{"compound": "B1 InN", "system": "fixed ScN cell", "observed": "unstrained InN (P63mc): band gap = 0.7 eV (300 K, direct)", "method": "PBEsol", "calculated bandgap [eV]": 0.86}
{"compound": "wurtzite BeS", "system": "external pressure of 20 GPa", "observed": "BeS (F-43m) at ambient pressure: band gap = 5.5 eV", "method": "GW (G0W0 from LDA)", "calculated bandgap [eV]": 4.49}
{"compound": "Sn3SiC4", "space_group": "P-43m", "system": "+0.5% biaxial strain in the (001) plane", "method": "PBEsol", "volume per atom [Å³/atom]": 14.4}
{"compound": "MoCoS2Se2", "system": "two-dimensional structure, uniaxial strain of +3% in the sheet plane, transverse to the shortest primitive vector", "method": "PBE", "lattice constant a [angstrom]": 3.106, "b-axis length [angstrom]": 6.007, "average nearest-neighbor distance [angstrom]": 2.356, "thickness excluding van der Waals radii [angstrom]": 3.166, "distance from cobalt to the closest atom in its first coordination shell [angstrom]": 2.271, "longest Co bond length in the first coordination shell [angstrom]": 2.476}
{"compound": "Ta3NiSi4", "space_group": "Pm", "system": "-4.5% biaxial strain in the (001) plane", "method": "PBEsol", "longest Ni bond length in the first coordination shell [angstrom]": 3.245, "relative change in the (001) interplanar spacing [%]": 8.596}
{"compound": "rhombohedral Bi2LiNaO6", "space_group": "R3, #146", "system": "fixed NaLiNb2O6 cell", "method": "PBE", "average nearest-neighbor distance [angstrom]": 2.069, "mean distance between the Bi site and its first-shell neighbors [angstrom]": 2.093}
{"compound": "orthorhombic BiCoCd2O6", "space_group": "Cmc21, #36", "method": "PBE+U", "magnetic moment [μ_B/atom]": 0.40}
{"compound": "rock-salt PbSe", "space_group": "Fm-3m", "system": "+1% biaxial strain in the (001) plane", "observed": "unstrained PbSe (rocksalt, Fm-3m): smallest direct gap = 0.29 eV (300 K)", "method": "PBEsol", "calculated Eg (direct) [eV]": 0.331}
{"compound": "CdI2-type MnO2", "observed": "MnO2 (P42/mnm): volume = 9.24 Å³/atom (diffraction)", "method": "PBE+D3(BJ)", "volume per atom [Å³/atom]": 10.9}
{"compound": "orthorhombic CuNi", "space_group": "Fdd2, #43", "method": "LAK", "remark": "doubtful", "electronic density of states near the Fermi level (within about 0.4 eV) [states/eV per atom]": 0.729, "spin polarisation of the electronic states near the Fermi level [%]": -57.78}
{"compound": "rhombohedral CdCs2SeSO6", "space_group": "R3m, #160", "system": "external pressure of 4.5 GPa", "method": "LAK", "volume per atom [Å³/atom]": 17.1}
{"compound": "Ta3S2", "space_group": "Aem2", "system": "+3% biaxial strain in the (100) plane, other dimensions held", "method": "PBE", "average nearest-neighbor distance [angstrom]": 2.518, "distance from sulfur to the closest atom in its first coordination shell [angstrom]": 2.458, "longest S bond length in the first coordination shell [angstrom]": 2.579}
{"compound": "tetragonal Ge2SiN4", "space_group": "I-42d, #122", "method": "HSE06@PBE", "calculated Eg (direct) [eV]": 3.916}
{"compound": "tetragonal HgPdSr2O4", "space_group": "P4/mmm, #123", "method": "PBEsol", "remark": "doubtful", "electronic density of states near the Fermi level (within about 0.2 eV) [states/eV per atom]": 0.225}
{"compound": "WTaSe4", "system": "two-dimensional structure", "method": "r²SCAN", "electronic density of states near the Fermi level (within about 0.2 eV) [states/eV per atom]": 0.478}
{"compound": "CsPbI3", "space_group": "P4/mbm", "system": "+2% biaxial strain in the (001) plane", "method": "PBE", "directionally averaged hole effective mass (harmonic mean) [mₑ]": 0.229, "energy relative to the unstrained structure [meV atom⁻¹]": 3.172, "avg. in-plane stress (+ = tension) [GPa]": 0.493}